DFT results

Q: What does SevenNet-0 (machine-learned potential) give for V2CGa [R-3m]?
A: The formation enthalpy is -0.55 eV per atom.

Task: estimate the DFT-PBEsol result for Sr4As2HBr [R-3m].
Answer: formation enthalpy -1.23 eV per atom

Task: estimate the DFT-HSE06 result for gamma-Mg₂GeO₄.
Answer: mean atomic volume 10.0 Å³/atom
Experimentally, it has a volume of 10.01 Å³/atom (diffraction).

Task: estimate the r2SCAN+D3(BJ) result for SrOBr [C2/m].
Answer: calculated band gap 3.48 eV

Task: estimate the SOGGA result for WTaPd₄ [P4/mmm].
Answer: mean atomic volume 14.9 Å³/atom

Task: estimate the HISS result for ordered TaGe₀.₂₅Si₁.₇₅ [Pmm2].
Answer: D(E) averaged from about 0.4 eV below to about 0.4 eV above EF 0.216 states/eV per atom

Q: What does DFT-r2SCAN give for As5AlN3P3 [P3m1]?
A: The formation enthalpy is 0.40 eV per atom.

Q: What does MVS give for TaWMo₂S₈ [P3m1]?
A: The D(E) averaged from about 0.4 eV below to about 0.4 eV above EF is 0.173 states/eV per atom.

Task: estimate the DFT-PBEsol result for ilmenite-type NaNbO₃ [R3̄] (biaxial ε∥ = +1%, (0001) plane) (remark: without LO-TO splitting).
Answer: highest phonon wavenumber at q = 0 (without LO–TO splitting) 769 1/cm

Q: What does DFT-PBEsol give for Ti₂GaS [R3m] (remark: without LO-TO splitting)?
A: The highest phonon wavenumber at q = 0 (without LO–TO splitting) is 423 1/cm.

Task: estimate the GAM result for V6WGe [Pm-3].
Answer: formation enthalpy -0.18 eV per atom

Q: What does DFT-HSE06 give for GaAl₂P₃ [I4̄m2] (-1.2% [001] uniaxial strain)?
A: The calculated Eg (direct) is 2.487 eV.